DFT results

crystal & space group & case & method & remark & result & measured \\
\hline
monoclinic KO3Cl & - & - & rSCAN & - & mean electron mass 1.81 m_e & - \\
tetragonal Li4SnH4 & I4/m, no. 87 & - & PBEsol & - & energy of formation -0.21 eV/atom & - \\
orthorhombic RuCo2PtAl4 & Cmmm, no. 65 & - & SevenNet-0 (machine-learned potential) & - & bulk modulus 194 GPa & - \\
monoclinic In3Li5O4 & C2/m, no. 12 & - & PBEsol & - & mean distance from the Li site to its 2 nearest neighbours 1.866 Å & - \\
orthorhombic MgZn3O4 & Amm2, no. 38 & -1.2% (010) biaxial strain & PBE0@PBE & - & theoretical smallest direct gap 3.877 eV & MgZn3O4 (alloy, P63mc): band gap = 3.83 eV (film, optical absorption) \\
W3Mo5 & Cmm2 & - & PET-OMat-S (machine-learned potential) & - & bulk modulus 264 GPa & - \\
rhombohedral InGa2Al2As5 & R3m, no. 160 & - & PBEsol & doubtful: the gap is so narrow that the bands may be inverted & mean electron mass 0.04 m_e & - \\
orthorhombic AlBAsSb & Pmm2, no. 25 & - & PBEsol & - & volume 20.6 Å³/atom & - \\